crystal  symmetry  system  method  volume [Å³ per atom]  experiment
3R-WS2  No. 160  -  rev-vdW-DF2  18.0  volume = 17.74 Å³/atom (diffraction)
TiSi2-type RuAl2  -  (001) plane strained biaxially by -1%  DFT (PBEsol)  13.6  -
B2 NiMn  -  uniaxially strained by -1.6% along [110]  PET-OMat-S (machine-learned potential)  12.3  unstrained NiMn (Pm-3m): volume = 13.23 Å³/atom (diffraction)
ZnAl2SnO6  No. 164  (0001) plane strained biaxially by +0.8%  vdW-DF2  12.3  -